- ordered Sb2Se0.5Te2.5 in C2/m, no. 12: PBE0@PBE (remark: doubtful: the step to a band edge, which was taken from another method's bands, may not hold here) calculated E_g (direct) 0.209 eV
- GaAl5(100) in C2/m, no. 12, 12.1 Å film: DFT (r2SCAN) (remark: doubtful: the k-mesh, or the interpolation on it, may be too coarse) mean density of states in a window of roughly ±0.2 eV centred on E_F 0.377 states/eV per atom
- ordered In0.6Al0.4As0.8Sb0.2(11-20) in R3m, no. 160, 4.3 Å film: PBE+D3 electron affinity 3.47 eV
- rocksalt titanium nitride in Fm-3m, no. 225: PET-MAD-S 1.6 (machine-learned potential) cell volume per atom 9.5 Å³ per atom; vs experiment: volume = 9.51 Å³/atom (diffraction)